Computed values

| Formula | Space group | Case | Functional | Remark | Computed energy gap [eV] | experimental value |
|---|---|---|---|---|---|---|
| PdCoO2 delafossite(11-20) | - | 4.2 Å film | DFT-LDA | - | 0.00 | bulk PdCoO2 (delafossite, R-3m): band gap 0 eV (metallic, no gap) |
| CaTlI3 | P2_1/m, No. 11 | - | HSE06 hybrid DFT | - | 3.91 | - |
| Zr2TiSi2(100) | P4/mbm, No. 127 | 13.6 Å film | HISS | - | 0.00 | - |
| Li3MnPt4Sn4 | P-43m, No. 215 | - | HSE12s | not the ground state | 0.00 | - |